First-principles data

LDA run on lithium mercury selenide Li₂HgSe₂ (space group I4/mmm, #139) finished: me* = 0.22 m0
PBEsol run on barium aluminum silicide BaAl₃Si (space group I4mm, #107), in the BaGa₃Si lattice (remark: doubtful: two programs disagree under PBEsol) finished: ρλ along the c-axis = 45.90 10⁻¹⁶ Ω m²
LAK run on tetragonal CuSrO₂, +3.6% [110] uniaxial strain finished: calculated energy band gap = 0.0 eV; vs measured: CuSrO2 (Cmcm): optical gap = 1.42 eV (roughly, for light polarised along the Cu–O chains, at 300 K, by optical absorption and photoreflectance, on a single crystal)
HSE06 run on titanium zirconium carbide Ti₂ZrC (space group P6₃/mmc, #194) finished: calculated energy band gap = 0.0 eV
r2SCAN run on CrSi2 (space group Fddd) finished: lowest ω_opt(Γ) (< 0 if imaginary) = 185.1 1/cm
CAM-B3LYP run on Cd₃Ca₂Se₄Te (space group Cm, #8), +0.75% [100] uniaxial strain finished: calculated energy band gap = 3.7 eV
PET-OMAD-S (machine-learned potential) run on KRhSe2 (space group R3m), -1.5% biaxial strain in the (0001) plane finished: lowest ω_opt(Γ) (< 0 if imaginary) = 97.37 1/cm
LDA run on KSmSe2 (space group R-3m) finished: magnetic moment = 1.2 Bohr magnetons per atom
r2SCAN run on B₃PAsSb (space group P3m1, #156) (remark: without LO-TO splitting) finished: highest-frequency Γ mode without LO–TO splitting = 780 1/cm
r2SCAN run on intermetallic Hf₂Nb₂In (space group I4/mmm, #139) finished: enthalpy of formation = -0.2 eV/atom
HSE06 run on NiPdIn4 (space group P4/mmm) finished: enthalpy of formation = -0.4 eV/atom
PET-OMat-S (machine-learned potential) run on rubidium rhodium hydride Rb₃RhH₆ (space group Fm3̄m, #225) finished: lowest ω_opt(Γ) (< 0 if imaginary) = 70.86 1/cm
HSE06 run on AuCuTlRbI₄ (space group C2, #5), -1% [100] uniaxial strain finished: lattice parameter along the a axis = 12.06 Å, lattice constant b = 9.096 Å, unit-cell parameter c = 8.452 Å, volumetric mass density = 5.162 g/cc, average distance from each atom to its closest neighbor = 2.788 Å, shortest Cu–X distance (X in the first shell) = 2.465 Å
vdW-DF2 run on tantalum phosphide (space group I4₁md, #109), +1.6% (001) biaxial strain finished: lowest ω_opt(Γ) (< 0 if imaginary) = 121.4 1/cm
HSE06 run on sodium diselenide (space group C2/m, #12), in the NaS lattice finished: calculated direct gap Eg,dir = 1.786 eV
DD-r2SCANH run on barium zincate (space group Cmcm, #63), in the SrZnO₂ lattice finished: calculated energy band gap = 5.5 eV
HSE06 run on ilmenite-type zinc metastannate finished: calculated direct gap Eg,dir = 3.436 eV; vs measured: optical gap = 3.7 eV (at an unstated temperature, by optical absorption)
r2SCAN run on Y3Au2Zn (space group P4/mmm) finished: calculated energy band gap = 0.0 eV
r2SCAN run on MoSi2-type AlAu₂, +1% equibiaxial strain in (001), other strain components zero (remark: without LO-TO splitting) finished: highest-frequency Γ mode without LO–TO splitting = 176 1/cm
rVV10 run on V4TeSe (space group Imma) finished: electronic density of states near the Fermi level (within about 0.4 eV) = 0.880 states/eV per atom, maximum zone-centre vibrational frequency of the computational cell = 311.6 1/cm, excess enthalpy over a mechanical mixture of P4/nmm V₂Se and P4/nmm V₂Te = -1.801 meV/atom
N12-SX run on phosphorus trichloride (space group P6₃, #173) finished: calculated direct gap Eg,dir = 5.459 eV
r2SCAN run on Sn₃CSi (space group R3m, #160) (remark: without LO-TO splitting) finished: highest-frequency Γ mode without LO–TO splitting = 710 1/cm
vdW-DF2 run on ScYO₂H₂ (space group P4̄m2, #115) finished: me* = 1.01 m0
HSE06 run on strontium bismuth tantalum oxide Sr₂BiTaO₆ (space group Fm3̄m, #225) finished: lowest ω_opt(Γ) (< 0 if imaginary) = -203.8 1/cm
r2SCAN run on BaCaBeSb2 (space group Cmc21), -1.6% biaxial strain in the (100) plane finished: calculated direct gap Eg,dir = 0.494 eV
r2SCAN run on Rb₂HOCl (space group P2₁/m, #11) finished: enthalpy of formation = -1.7 eV/atom
LDA run on Ag2WS4 (space group I-42m) finished: calculated energy band gap = 1.3 eV
PBEsol run on francium manganese bromide FrMnBr₃ (space group P6₃/mmc, #194) (remark: not the ground state) finished: bulk modulus B = 15 GPa
LDA run on InNaCs₂Br₅Cl (space group I4mm, #107) finished: enthalpy of formation = -1.8 eV/atom
PBEsol run on intermetallic Au₃Ag (space group Fmmm, #69) (remark: doubtful: it relaxed to a cell whose proportions differ from the given one's by over 8%) finished: V/N = 17 Å³ per atom
r2SCAN run on copper indium aluminum selenide CuIn₄AlSe₈ (space group P4̄2m, #111) finished: enthalpy of formation = -0.7 eV/atom
optB88-vdW run on titanium tungsten carbide Ti₂WC₂ (space group R3m, #160) finished: enthalpy of formation = -0.8 eV/atom